DFT results

tetragonal Li2PbGeSe4 (I-4, no. 82) by DFT-r2SCAN (remark: doubtful: it includes the strain energy of another functional's geometry) → formation energy from the elements -0.8 eV/atom
TiNiGeV (Pmn21) by DFT (LDA) → near-Fermi-level density of states (DOS, window half-width ≈ 0.2 eV) 1.022 states/eV per atom
orthorhombic Mn5CoSiAs3 (Cmc21, no. 36) by DFT-PBE → unit-cell parameter a 3.621 Å, b lattice parameter 12.29 Å, c 12.06 Å
W2CrMoO12 (Imm2), at 8 GPa by PET-MAD-S 1.6 (machine-learned potential) → atomic volume 13 Å³/atom
trigonal InBN2 (P3m1, no. 156) by DFT (LDA) → calculated electronic band gap 0.9 eV
3R-NbS2 (R3m) by GFN1-xTB (tight binding) (remark: doubtful: it relaxed to a cell whose proportions differ from the given one's by over 8%) → atomic volume 16 Å³/atom
orthorhombic Sc2HfO5 (Cmc21, no. 36) by DFT-PBE (remark: doubtful) → reciprocal of the direction-averaged inverse hole effective mass 1.232 m0
HfMoN2 (P4/mmm) by revTPSS → near-Fermi-level density of states (DOS, window half-width ≈ 0.2 eV) 0.629 states/eV per atom, average band velocity magnitude at EF 5.112 10⁵ m/s
rutile NiF2 (P42/mnm, no. 136), +2.4% (001) biaxial strain by LAK → calculated electronic band gap 3.3 eV [observed: unstrained NiF2 (P42/mnm): band gap 9.0 eV]
trigonal SrCd2Sb2 (P-3m1, no. 164), using the BaCd2Sb2 cell parameters by PBE+D3(BJ) (remark: doubtful) → near-Fermi-level density of states (DOS, window half-width ≈ 0.2 eV) 0.027 states/eV per atom
cubic Ba2AlTaO6 (Fm-3m, no. 225) by DFT-PBE → speed of sound (shear waves, polycrystal) 3.719 km s⁻¹, ΘD (elastic) 521.8 K
monoclinic FeZn13 (C2/m, no. 12), ε_biax = +1.5% in the (001) plane, all other strains zero by DFT-PBEsol → near-Fermi-level density of states (DOS, window half-width ≈ 0.4 eV) 0.306 states/eV per atom, ⟨σ∥⟩ (tension positive) 3.302 GPa
trigonal Ge5Si (P3m1, no. 156), +2% (0001) biaxial strain by Tersoff (force field) (remark: without LO-TO splitting) → highest optical phonon frequency at Γ 416 1/cm
ScAl2N3 (P3m1), +2% biaxial strain in the (0001) plane, other dimensions held by DFT-PBEsol → frequency of the lowest Γ-point optical mode (negative values denote imaginary frequencies) 128.0 1/cm, average ε∞ 5.677
tetragonal ScNbSi4 (I4/mmm, no. 139) by DFT-PBEsol → unit-cell parameter a 5.087 Å, c 7.930 Å, calculated density 4.050 g cm⁻³, average nearest-neighbour interatomic distance 2.588 Å
monoclinic ordered In0.8Ga0.2P0.2Sb0.8 (Cm, no. 8), -2% (010) biaxial strain by DFT-PBE → distance from Sb to its farthest first-shell neighbor 2.846 Å, relative change in the (010) interplanar spacing 1.435 %
monoclinic Pr2MnPt4In3 (P21/m, no. 11) by DFT-PBE → unit-cell parameter a 10.20 Å, b lattice parameter 4.465 Å, c 10.26 Å, β (conventional cell) 115.6 deg
monoclinic TiSi3O8 (C2/m, no. 12) by PET-OMAD-S (machine-learned potential) → atomic volume 8 Å³/atom
orthorhombic ordered Hf0.25Zr0.5Ti0.25N (Pmm2, no. 25) by PET-OMat-S (machine-learned potential) → frequency of the lowest Γ-point optical mode (negative values denote imaginary frequencies) 146.0 1/cm
tetragonal Mn5Co4Ni (P4/mmm, no. 123) by MACE-MPA-0 (machine-learned potential) → bulk modulus 172 GPa
orthorhombic ordered Zr0.5Ti0.5S2 (Cmmm, no. 65) by WC → atomic volume 21 Å³/atom
cubic ordered Na0.75Li0.25I (P-43m, no. 215) by PW91 → reciprocal of the direction-averaged inverse hole effective mass 1.361 m0, G_VRH 0.57 GPa, polycrystalline Young's modulus (Hill) 1.69 GPa, C11 12.90 GPa, C12 10.62 GPa
cubic C (Fd-3m, no. 227) by SCC-DFTB (tight binding) → calculated smallest direct gap 6.935 eV [observed: smallest direct gap 7.3 eV (ultraviolet reflectance with Kramers-Kronig analysis)]
orthorhombic Sc4Al3N7 (Immm, no. 71) by MACE-MPA-0 (machine-learned potential) → formation energy from the elements -1.6 eV/atom